1. AlGaN2 (#8): HSE06@PBE calculated E_gap 3.9 eV
2. SnGe2Te3 (P-3m1), +2% biaxial strain in the (0001) plane: DFT-PBE energy relative to the unstrained structure 5.636 meV atom⁻¹, mean in-plane normal stress in the tension-positive convention 1.529 GPa
3. In2PSb (#156): DFT-PBEsol compression modulus 51 GPa
4. Ga2SeTe (#160): PBE0@PBE (remark: doubtful: the step to a band edge, which was taken from another method's bands, may not hold here) calculated Eg^dir 1.105 eV; vs observed: GaTe0.5Se0.5 (alloy, monoclinic, C2/m): band gap 1.8 eV (nanostructure, photoluminescence)
5. RuNiAl3 (I4mm): SevenNet-l3i5 (machine-learned potential) heat of formation -0.6 eV per atom
6. BaCl2 (P-62m): DFT-PBEsol lowest zone-center optical phonon frequency (negative if imaginary) 42.07 cm⁻¹
7. MgS2Sn (#99): r2SCAN+rVV10 calculated E_gap 0.9 eV
8. Ag2BiPO6 (R3), -2.4% uniaxial strain along [0001]: DFT (LDA) volume per atom 12 Å³ per atom